Computed values

Crystal & Space group & System & Functional & Remark & Result & experiment \\
\hline
Bi1 S3 Sb1 & Cm & - & PBE+D3(BJ) & - & m$_{e}$* 0.20 m0 & - \\
ordered W$_{0.5}$Mo$_{0.5}$Si$_{2}$ & C2/m & +2% biaxial strain in the (001) plane & DFT-PBEsol & - & DOS within ~0.2 eV of E$_{F}$ 0.106 states/eV per atom; total energy per atom referenced to zero strain 16.47 meV atom⁻¹; mean in-plane stress σ$_{∥}$ (positive = tensile) 9.800 GPa & - \\
Hf1 N3 Ta1 Zr1 & P-3m1 & - & DFT-PBE & - & DOS within ~0.4 eV of E$_{F}$ 0.372 states/eV per atom & - \\
delafossite CuLaO$_{2}$ & R-3m & - & DFT-PBEsol & without LO-TO splitting & maximum zone-center phonon frequency (no LO-TO splitting) 648 cm⁻¹ & highest zone-centre phonon 652 cm⁻¹ (3-layer polytype, powder, Raman) \\